Computed values

Crystal & Symmetry & Case & observed & Functional & Result \\
\hline
4H-SiC & P63mc & -0.8% biaxial strain in the (0001) plane & unstrained SiC (24-layer polytype, R3m): volume = 10.37 Å³/atom (diffraction) & SevenNet-0 (machine-learned potential) & V/N 10.4 Å³/atom \\
H$_2$Na$_2$OTe & Pm & - & - & DFT (PBEsol) & lattice constant a 4.539 angstrom; length of lattice vector b 4.682 angstrom; cell length c 4.989 angstrom; volumetric mass density 3.000 g/cc; average nearest-neighbor distance 1.666 angstrom; cell angle beta (conventional cell) 90.28 degrees \\
O$_3$SnZn & C2/m & - & - & DFT (PBE) & m$_e$* 0.17 m₀ \\
N$_3$Nb$_2$ & P$\bar{3}$m1 & - & - & PET-OMat-S (machine-learned potential) & lowest ω$_{opt}$(Γ) (< 0 if imaginary) 157.7 cm⁻¹ \\